ordered BaSi0.5Ge0.5F6 (C2/m, #12) | BLYP | formation enthalpy -3.34 eV per atom
ClNa3O (Pm-3m, #221) | PBE+D3 | hole effective mass (harmonic mean over directions) 1.705 m_e
CrFeO3 (R-3, #148), +1.2% uniaxial strain along [0001] | PBE | magnetic moment per atom 0.40 μB per atom
zinc-blende CuCl (F-43m), +0.75% biaxial strain in the (110) plane | PBE (remark: without LO-TO splitting) | top zone-centre optical mode 133 cm⁻¹; vs expt.: unstrained CuCl (F-43m): highest zone-centre phonon = 173 cm⁻¹ (single crystal, 80 K, Raman)
MgZnO2 (R-3m), +2.4% biaxial strain in the (0001) plane | PBEsol | computed Eg 2.36 eV; vs expt.: Mg0.5Zn0.5O (alloy): band gap = 4.5 eV (film)
HfN3TiV (I4mm, #107) | MACE-MPA-0 (machine-learned potential) | G_VRH 122.5 GPa | Hill Young's modulus EH 316.6 GPa | C11 453.9 GPa | C12 198.3 GPa | C13 152.4 GPa | C33 389.1 GPa
ordered In0.5AlGa0.5Se3, atomically thin sheet | HSE06 (remark: doubtful) | ionization energy 6.30 eV
ReTe2 (P6_3/mmc, #194) | SevenNet-0 (machine-learned potential) (remark: doubtful: it includes the strain energy of another functional's geometry) | energy difference ΔE with respect to the R3m phase 1.05 meV atom⁻¹
ordered NaTa0.5Nb0.5O3 (P4/mmm, #123), -4.5% uniaxial strain along [100] | revTPSS (remark: doubtful) | hole effective mass (harmonic mean over directions) 1.579 m_e
B2 W0.5Mo0.5 | LDA | average DOS within approximately ±0.2 eV of the Fermi level 0.533 states/eV per atom | energy difference ΔE with respect to the Cmmm phase -8.02 meV atom⁻¹
GaO3Sc (Pm-3m, #221) | PBE | formation enthalpy -1.50 eV per atom
wurtzite AsGa | WC | volume per atom 23.2 Å³/atom; vs expt.: AsGa (F-43m): volume = 22.59 Å³/atom (diffraction)
ordered ZnS0.25Se0.25Te0.5 (Cm, #8) | PBEsol | volume per atom 24.3 Å³/atom
SrCuSb (P63/mmc), +3% biaxial strain in the (0001) plane | r2SCAN | strain perpendicular to the (0001) plane -2.000 %
InVS2Se2 (P-6m2) | PBE+D3(BJ) | volume per atom 20.0 Å³/atom
WMoO6 (Pm), +1.2% uniaxial strain along [010] | rVV10 | volume per atom 12.9 Å³/atom